Calculated properties

Within PET-OMat-S (machine-learned potential), CrMo5N6 in P-3m1 is found to have a bulk modulus of 316 GPa. Within rev-vdW-DF2, Ge3Sn2Te5 in C2/m (+0.5% biaxial strain in the (001) plane) is found to have an energy relative to the unstrained cell of 0.441 meV/atom and a mean in-plane stress, positive in tension of 0.468 GPa. Within PBE, rock salt zirconium nitride (+0.75% biaxial strain in the (001) plane) is found to have a density of 7.125 g/cm³, a mean distance to the nearest neighbour of 2.289 Å, a shortest distance from Zr to its first shell of neighbours of 2.289 Å, a longest distance from Zr to its first shell of neighbours of 2.314 Å and a strain normal to the (001) plane of -0.330 %. In the lab, unstrained ZrN (fcc, Fm-3m) shows a density of 7.32 g/cm³. Within PBEsol, wurtzite MgTe in P63mc is found to have a lowest optical phonon at the zone centre (negative if imaginary) of 36.35 cm⁻¹, a mean electronic relative permittivity of 5.574, a long-wavelength refractive index (mean over directions) of 2.361 and a birefringence (extraordinary less ordinary index) of 0.027. Within PBEsol, Mg3O4Zn in R-3m is found to have a bulk modulus of 165 GPa. Within PBE0@PBE, GaIn3SSe3 in P3m1 is found to have a calculated smallest direct gap of 1.721 eV. AlI (aluminum monoiodide) in C2/m was studied in rev-vdW-DF2, where its mean distance from the Al site to its first shell of neighbours equals 2.787 Å. CHfMo2N3Ti in P3m1 (+1.2% uniaxial strain along [1-100]) was studied in PBE, where its volume equals 10.7 Å³ per atom. Within PBE, δ-AlHO2 in Pmn21 (remark: without LO-TO splitting) is found to have a highest zone-center phonon frequency of 2506 cm⁻¹. Experiment gives AlHO2 (boehmite, orthorhombic, Cmc21) a highest zone-centre phonon of 3290 cm⁻¹ (powder, 300 K, FTIR). Within r²SCAN, GeSi3 in P3m1 (+1.5% biaxial strain in the (0001) plane) is found to have a hole mass (harmonic mean over directions) of 0.203 m_e, an energy relative to the unstrained cell of 6.424 meV/atom and a mean in-plane stress, positive in tension of 3.296 GPa. Within SevenNet-l3i5 (machine-learned potential), B4 zinc oxide (-1% uniaxial strain along [1-100]) is found to have a volume of 12.4 Å³ per atom. Experiment gives unstrained ZnO (P63mc) a volume of 11.90 Å³/atom (293 K, diffraction). Within r²SCAN, AsIn3P2 in Imm2 is found to have a bulk modulus of 65 GPa. Within SevenNet-0 (machine-learned potential), GdScO3 in Pnma (-0.5% biaxial strain in the (001) plane) is found to have an energy relative to the unstrained cell of 0.537 meV/atom and a mean in-plane stress, positive in tension of -1.352 GPa. normal spinel magnesium aluminate (-1% biaxial strain in the (001) plane) was studied in PET-OMat-S (machine-learned potential), where its volume equals 9.6 Å³ per atom. Experimentally, unstrained MgAl2O4 (Fd-3m) has a volume of 9.45 Å³/atom (diffraction). Within GFN1-xTB (tight binding), AlB3N2P2 in R3m (at 3 GPa) is found to have a volume of 10.3 Å³ per atom. Mg2O6TiZr in P4/mmm was studied in rigid-ion Morse (force field), where its lowest optical phonon at the zone centre (negative if imaginary) equals -187.3 cm⁻¹.